HSE06 gives L12 Fe3Pt [Pm-3m] a net magnetization of 2.45 μB/atom. In experiments on it, the saturation moment per atom is 2.15 μB.